formula, symmetry, system, method, remark, conduction band minimum below the vacuum level [eV], experiment
V2ClF2Br3, -, sheet, HSE03, doubtful, 5.4, -
perovskite barium zirconium sulfide, Pnma, "(1 0 0) surface, 7.1 Å film", DFT-r2SCAN, -, 4.2, -
scheelite-type AgO4I, -, "(0 0 1) surface, 5.8 Å film", DFT-r2SCAN, -, 6.3, -
Li1 Na1 Se4 Y2, C2/m, "(0 1 0) surface, 4.1 Å film", HSE06@PBE, -, 2.3, -
tantalum pentoxide (Ta2O5), Cmmm, "(0 1 0) surface, 19.7 Å film", DFT-PBE, -, 4.6, Ta2O5 (phase not stated): electron affinity 3.3 eV
Cd1 P2 S6 Sn1, R-3, "isolated sheet, 1 layer", DFT-r2SCAN, -, 3.7, -
zinc blende indium arsenide, F-43m, "(1 1 0) surface, 8.8 Å film", RPBE, -, 4.0, "electron affinity 4.9 eV (single crystal, (110) face, photoelectric threshold minus gap)"
sanmartinite (zinc tungstate), -, "(0 0 1) surface, 7.4 Å film", optB88-vdW, -, 5.8, -
ordered Ge0.5Si0.5O2, Cmmm, "(1 0 0) surface, 9.1 Å film", HSE06@PBE, -, 4.7, -
ordered Mo0.5W0.5S2, C2/m, "isolated sheet, 2 layers", DFT-HSE06, -, 4.0, -
1T-platinum diselenide, P-3m1, "isolated sheet, 2 layers", PBE+D3(BJ), -, 4.6, -
epsilon-indium monoselenide, -, "isolated sheet, 1 layer", PBE+D3(BJ), -, 4.4, "InSe (layered, R3m): electron affinity 4.45 eV (few layers)"
Hf1 S4 Sn1, P2/m, "isolated sheet, 2 layers", DFT (LDA), -, 6.6, -
N2 Na3 O6 P1, Imm2, "(0 1 0) surface, 15.7 Å film", HSE06@PBE, -, 2.3, -
hafnium oxide (HfO2), P42/nmc, "(1 0 1) surface, 11.7 Å film", HSE06@PBE, -, 1.9, HfO2 (phase not stated): electron affinity 2.5 eV
wurtzite aluminum antimonide, -, "(11-20) surface, 8.7 Å film", HSE06@PBE, -, 3.5, "AlSb (zincblende, F-43m): electron affinity 3.6 eV (300 K)"